{"formula": "TiNbRu4Rh2Al4", "sg": "C2/m", "xc": "r2SCAN+D3(BJ)-ATM", "V/N [Å3/atom]": 14}
{"formula": "Ta₂W₅Nb", "sg": "I4/mmm, tetragonal", "case": "keeping the NbW₅Mo₂ lattice", "xc": "r²SCAN", "phonon contribution to the basal-plane electrical resistivity at 300 K [uOhm cm]": 3.657, "ρc (phonon-limited, 300 K) [uOhm cm]": 3.625, "electron-phonon coupling constant λ": 0.195, "electronic mean free path ℓ at 300 K [nm]": 24.05}
{"formula": "ordered Cs₀.₂K₀.₈H", "sg": "C2/m, monoclinic", "xc": "GW (G0W0@PBEsol)", "calculated direct band gap [eV]": 5.093}
{"formula": "PbK₂Se₂O₈", "sg": "R3̄m, rhombohedral", "xc": "r2SCAN-L", "calculated electronic band gap [eV]": 3.7}
{"formula": "CdZn3S4", "sg": "Amm2", "xc": "GGA-PBEsol", "wavenumber of the lowest-lying optical phonon at the Brillouin zone centre (negative if imaginary) [cm-1]": 25.59, "mean κ_lat (T = 300 K) [W/mK]": 6.196, "directionally averaged lattice thermal conductivity at 300 K without isotope scattering [W/mK]": 6.348}
{"formula": "Co₂RuFeZr₂Sc₂", "sg": "I4mm, tetragonal", "xc": "HISS", "density of states within about 0.4 eV of the Fermi energy [states/eV per atom]": 0.230, "Hill shear modulus [GPa]": 96.64, "VRH Young's modulus [GPa]": 240.2, "highest Γ-point phonon frequency of the simulation cell [cm-1]": 326.4, "Poisson's ratio (Voigt–Reuss–Hill average)": 0.243, "speed of sound (longitudinal, polycrystalline) [km s⁻¹]": 6.294}
{"formula": "ThCr2Si2-type Co₂LaP₂", "case": "at 4 GPa", "xc": "r²SCAN", "density of states within about 0.2 eV of the Fermi energy [states/eV per atom]": 0.576, "spin polarization P close to the Fermi level [%]": 23.20, "highest spin magnetic moment among all atomic sites [Bohr magnetons]": 0.670, "experiment": "Co2LaP2 (I4/mmm): ordered moment 0.44 μB (for Co, by neutron diffraction, on a polycrystal)"}
{"formula": "Al₂Ga₃AsSb₄", "sg": "Imm2, orthorhombic", "case": "uniaxial strain ∥ [010]: -1.5%", "xc": "HSE06", "V/N [Å3/atom]": 28}
{"formula": "ScBr₃ (scandium tribromide)", "sg": "Pm3̄m, cubic", "xc": "LDA", "wavenumber of the lowest-lying optical phonon at the Brillouin zone centre (negative if imaginary) [cm-1]": 44.37, "average high-frequency dielectric constant": 4.638, "n∞ (orientational average)": 2.154, "Δn (ne − no)": 0.000}
{"formula": "Fe₅Zr", "sg": "F4̄3m, cubic", "xc": "r²SCAN", "net magnetization [μB/atom]": 2.0}
{"formula": "MnRh", "sg": "Pm-3m", "case": "+0.8% biaxial strain in the (110) plane", "xc": "SCAN+rVV10", "net magnetization [μB/atom]": 2.1}
{"formula": "Sn₂Ni", "sg": "R3̄m, rhombohedral", "case": "keeping the AuSn₂ lattice", "xc": "LDA", "calculated electronic band gap [eV]": 0.0}
{"formula": "SeO2", "sg": "P212121", "xc": "HSE06", "calculated direct band gap [eV]": 4.781}
{"formula": "ordered CdS₀.₂Te₀.₈", "sg": "R3m, rhombohedral", "case": "uniaxial [11̄00] strain of +1.6%, laterally clamped", "xc": "CHGNet 0.3.0 (machine-learned potential)", "remark": "without LO-TO splitting", "highest-frequency Γ mode without LO–TO splitting [cm-1]": 195}
{"formula": "ScGe₂TaO₆", "sg": "Amm2, orthorhombic", "xc": "GGA-PBEsol", "harmonic average of the effective mass of holes over crystal directions [m_e]": 0.800, "Hill shear modulus [GPa]": 35.85, "VRH Young's modulus [GPa]": 97.03, "Poisson's ratio (Voigt–Reuss–Hill average)": 0.353, "speed of sound (longitudinal, polycrystalline) [km s⁻¹]": 5.191}
{"formula": "Ru₄NbY₃", "sg": "P4/mmm, tetragonal", "xc": "PBEsol+DMFT", "maximum long-time d-shell magnetic moment in the paramagnetic phase [Bohr magnetons]": 0.074, "max. d-shell μ_inst [Bohr magnetons]": 1.703, "quasiparticle mass enhancement": 1.120}
{"formula": "Al₃Ga₂Y₂As₇", "sg": "R3m, rhombohedral", "xc": "GGA-PBEsol", "average electron effective mass [m_e]": 0.09}
{"formula": "Cu₄NbIn", "sg": "F4̄3m, cubic", "xc": "HSE06", "density of states within about 0.2 eV of the Fermi energy [states/eV per atom]": 0.202, "spin polarization P close to the Fermi level [%]": 88.54, "highest spin magnetic moment among all atomic sites [Bohr magnetons]": 1.689}
{"formula": "TlRb₂I₃", "sg": "Immm, orthorhombic", "case": "(001) in-plane biaxial strain of +1.5%, no out-of-plane cell relaxation", "xc": "HISS+SOC", "calculated direct band gap [eV]": 3.840, "strain energy per atom [meV/atom]": 1.776, "mean in-plane stress σ∥ (positive = tensile) [GPa]": 0.378}
{"formula": "C₅Bi₄", "sg": "R3c, rhombohedral", "xc": "rVV10", "wavenumber of the lowest-lying optical phonon at the Brillouin zone centre (negative if imaginary) [cm-1]": 33.01}
{"formula": "TaV₂", "sg": "P3̄m1, trigonal", "xc": "RPA@r2SCAN", "formation energy from the elements [eV/atom]": 0.0}
{"formula": "AuTi", "sg": "P4/mmm, tetragonal", "xc": "r²SCAN", "lattice parameter along the a axis [angstrom]": 2.864, "unit cell dimension c [angstrom]": 4.054, "ρ [g/cc]": 12.23, "avg. NN distance rNN [angstrom]": 2.864}
{"formula": "AlW₅N₆", "sg": "P3m1, trigonal", "xc": "r²SCAN", "V/N [Å3/atom]": 11}
{"formula": "GeSi7", "sg": "Cmm2", "case": "on the lattice of SnSi7", "xc": "GFN1-xTB (tight binding)", "calculated direct band gap [eV]": 0.372}